DFT results

B3LYP run on BaAl4Se7 (Pc) finished: calculated direct gap Eg^dir = 3.61 eV
r²SCAN+D3 run on Rb2CuCl4 (Cmce, orthorhombic) finished: second-order elastic constant C33 = 33.5 GPa, second-order elastic constant C44 = 15.2 GPa, second-order elastic constant C66 = 4.6 GPa
BEEF-vdW run on EuF3 (Pnma) finished: formation energy per atom = -3.7 eV atom⁻¹; vs experiment: formation enthalpy -1619 kJ/mol, or -4.195 eV/atom
BEEF-vdW run on orthorhombic BeSiN2 finished: formation energy per atom = -1.2 eV atom⁻¹
DFT-r2SCAN run on graphite (C) (P63/mmc) finished: energy required to separate the solid into free neutral atoms = 7.61 eV atom⁻¹; vs experiment: cohesive energy 7.39 eV per atom (graphite)
revPBE+D3 run on CrP4 (C2/c, monoclinic) finished: formation energy per atom = -0.4 eV atom⁻¹
BEEF-vdW run on K3Cr2P3S12 (P21/c, monoclinic) (remark: it relaxed far from the starting structure) finished: formation energy per atom = -0.8 eV atom⁻¹
LAK run on rock salt YbS (Fm-3m, cubic) finished: ωTO(Γ) = 212 cm^-1; vs experiment: zone-centre TO phonon 199 cm⁻¹ (IR)
CAM-B3LYP run on Bi6Cu3S10I (Pnma, orthorhombic), structure relaxed at the r²SCAN level finished: calculated Eg = 3.8 eV
PBE0 run on orthorhombic GdFeO3 finished: formation energy per atom = -2.7 eV atom⁻¹; vs experiment: formation enthalpy -1370 kJ/mol (compiled experimental thermochemistry)
B3LYP run on Tl2O (R-3m, rhombohedral) (remark: it relaxed far from the starting structure) finished: atomic volume = 46 Å3/atom; vs experiment: volume 22.51 Å³/atom (diffraction)
DFT-r2SCAN run on BN (F-43m, cubic) (remark: of the electrons alone, at long wavelengths) finished: refractive index = 2.11, optical birefringence = 0.000; vs experiment: refractive index 2.117 (zincblende, nominally at 540-590 nm); BN (hexagonal layered (hBN), P63/mmc): size of the birefringence 0.9 (single crystal, at 250 nm, optically negative, imaging spectroscopic ellipsometry)